With LDA, we obtain for Sn5SiC4 (Cm) (at 8 GPa) a near-Fermi-level density of states (DOS, window half-width ≈ 0.2 eV) of 0.312 states/eV per atom. With PBEsol, we obtain for InGa3Al4N8 (P3m1) (+1.5% uniaxial strain along [0001]) an average volume per atom of 11 Å³ per atom. With SOGGA, we obtain for BaCaTaNbO6 (F-43m) (+1% uniaxial strain along [001]) a near-Fermi-level density of states (DOS, window half-width ≈ 0.2 eV) of 0.250 states/eV per atom, a strain energy per atom of 1.275 meV/atom and a uniaxial stress (+ tensile, − compressive) of 3.309 GPa. Calculations on dibarium nitride (R-3m) with rev-vdW-DF2 yield a near-Fermi-level density of states (DOS, window half-width ≈ 0.2 eV) of 0.654 states/eV per atom and an avg. Fermi velocity vF of 2.770 10⁵ m/s. Calculations on Co3Ni (I4/mmm) (-1% uniaxial strain along [110]) with MEAM (force field) yield a strain energy per atom of 0.901 meV/atom and a uniaxial stress (+ tensile, − compressive) of -2.669 GPa. Calculations on Co4Ga (I4/m) (-2.4% biaxial strain in the (001) plane) with PBEsol yield a magnetic moment of 1.0 Bohr magnetons per atom. With HSE06, we obtain for SnGe3S4 (R-3m) (on the lattice of SnGe3Se4) a calculated E_gap of 0.3 eV. In the lab, Ge0.75Sn0.25S (Pnma) shows a band gap of 1.4 eV (nanostructure, diffuse reflectance). Calculations on Cs3MoO8 (I-42m) with PET-OMat-S (machine-learned potential) yield a C44 of 8.65 GPa, a Poisson's ratio νH in the Hill approximation of 0.329, a longitudinal acoustic velocity (polycrystalline average) of 2.994 km s⁻¹, a transverse acoustic velocity vT in polycrystalline form of 1.512 km s⁻¹ and a Debye temperature from elastic constants of 185.8 K. With PET-OMat-S (machine-learned potential), we obtain for Zr3Co4Ge4 (Immm) an average volume per atom of 15 Å³ per atom. With WC, we obtain for pyrite-type platinum pernitride (+0.8% biaxial strain in the (001) plane) a calculated E_gap of 1.6 eV. Calculations on Ca3Ag2Sn2As4 (P-3m1) with r2SCAN+rVV10 yield a near-Fermi-level density of states (DOS, window half-width ≈ 0.4 eV) of 0.133 states/eV per atom. Calculations on CaAu4P2 (R-3m) with r²SCAN yield a calculated E_gap of 0.0 eV.